{"compound": "SnSi4Ge5", "space_group": "I-4", "system": "uniaxial strain ε = -0.8% along [001]", "method": "GGA-PBEsol", "volume [Å³/atom]": 23}
{"compound": "HfSiC2", "space_group": "Pmm2", "method": "rev-vdW-DF2", "calculated band-gap energy [eV]": 0.0}
{"compound": "1T-HfS2", "space_group": "P-3m1", "system": "+3% biaxial strain in the (0001) plane", "method": "PBE+D3(BJ)", "lowest ω_opt(Γ) (< 0 if imaginary) [cm-1]": 148.2}
{"compound": "MnFe2Pd4Ni5", "space_group": "Pmm2", "system": "+2.4% biaxial strain in (100), no Poisson relaxation", "method": "r²SCAN", "magnetic moment per atom [μB/atom]": 1.3}
{"compound": "AgTaS3", "space_group": "R3c", "method": "MACE-MPA-0 (machine-learned potential)", "E_f [eV per atom]": -0.5}
{"compound": "WMoSe3Te", "space_group": "P3m1", "system": "uniaxial strain ε = -4.5% along [1-100]", "method": "HSE06@PBE", "calculated smallest valence-to-conduction band gap at the same k-point [eV]": 1.462}
{"compound": "GeSi11", "space_group": "Cm", "method": "MACE-MPA-0 (machine-learned potential)", "remark": "without LO-TO splitting", "highest optical phonon frequency at Γ [cm-1]": 413}
{"compound": "WS3", "space_group": "P6/mmm", "method": "GGA-PBE", "DOS near E_F (about ±0.4 eV) [states/eV per atom]": 0.511}
{"compound": "TiCo", "space_group": "Pm-3m", "system": "-3% biaxial strain in the (001) plane", "method": "PET-OMat-S (machine-learned potential)", "remark": "not the ground state", "strain energy per atom [meV atom⁻¹]": 11.50, "average in-plane stress (tensile positive) [GPa]": -3.392}
{"compound": "rock-salt AgBr", "space_group": "Fm-3m", "measured": "hole mass = 0.79 m_e (single crystal, polaron mass; one of two values from band anisotropy, cyclotron resonance), shear modulus = 8.89 GPa (rock salt, 298 K, Hill average of single-crystal constants, ultrasonic pulse), Young's modulus = 24.7 GPa, C11 = 56.3 GPa (rock-salt, single crystal, 300 K), C12 = 32.7 GPa (NaCl type, single crystal, 300 K)", "method": "GGA-PBEsol", "hole eff. mass (directional harmonic avg.) [m₀]": 0.493, "G_VRH [GPa]": 10.45, "VRH Young's modulus [GPa]": 29.41, "C11 [GPa]": 78.45, "C12 [GPa]": 39.52}
{"compound": "Ti3Cu2Al", "space_group": "Pmmn", "system": "uniaxial strain ε = +2.4% along [010]", "method": "r²SCAN", "DOS near E_F (about ±0.4 eV) [states/eV per atom]": 0.519}
{"compound": "ZrNbSiN", "space_group": "R3m", "method": "LDA", "lattice parameter a [Å]": 3.242, "c [Å]": 18.69, "crystal density [g/cc]": 6.623, "⟨d_NN⟩ [Å]": 2.302}
{"compound": "Ba3Fe4As4", "space_group": "Pmmm", "method": "GGA-PBE", "lattice parameter a [Å]": 4.149, "b lattice parameter [Å]": 4.426, "c [Å]": 14.06}
{"compound": "Hg3S2Se", "space_group": "Imm2", "method": "revPBE+D3", "calculated band-gap energy [eV]": 0.0}
{"compound": "Y4MgZnS8", "space_group": "F-43m", "system": "-0.75% uniaxial strain along [111]", "method": "mBJ", "calculated smallest valence-to-conduction band gap at the same k-point [eV]": 2.234}
{"compound": "BeHg2Cd2Te5", "space_group": "R3m", "method": "PET-OMAD-S (machine-learned potential)", "incompressibility [GPa]": 43}
{"compound": "Pr3InN", "space_group": "Pm-3m", "system": "ε_biax = +1.6% in the (001) plane", "measured": "unstrained Pr3InN (Pm-3m): volume = 25.14 Å³/atom (diffraction)", "method": "PET-OMat-S (machine-learned potential)", "volume [Å³/atom]": 27}
{"compound": "In3Sn", "space_group": "Cmmm", "system": "ε_biax = +0.75% in the (010) plane", "method": "GGA-PBE", "remark": "without LO-TO splitting", "highest optical phonon frequency at Γ [cm-1]": 103}
{"compound": "Pb3ZrTi2O9", "space_group": "Cmmm", "method": "LDA", "calculated smallest valence-to-conduction band gap at the same k-point [eV]": 2.079}
{"compound": "NaAlNBr", "space_group": "R3m", "method": "r2SCAN+rVV10", "remark": "doubtful: it includes the strain energy of another functional's geometry", "E_f [eV per atom]": -0.2}
{"compound": "LaPt2GeGa", "space_group": "Pmm2", "method": "MS2", "remark": "doubtful: it includes the strain energy of another functional's geometry", "E_f [eV per atom]": -1.0}
{"compound": "Y2CoBiAs", "space_group": "P6_3/mmc", "method": "GGA-PBE", "volume [Å³/atom]": 23}
{"compound": "CaZnSn2O6", "space_group": "R3", "method": "rigid-ion Morse (force field)", "volume [Å³/atom]": 12}
{"compound": "WTe2", "space_group": "Pnma", "measured": "WTe2 (Pmn21): formation enthalpy = -38 kJ/mol (single crystal, 298.15 K, fluorine combustion calorimetry)", "method": "WC", "remark": "doubtful: it includes the strain energy of another functional's geometry", "E_f [eV per atom]": -0.1}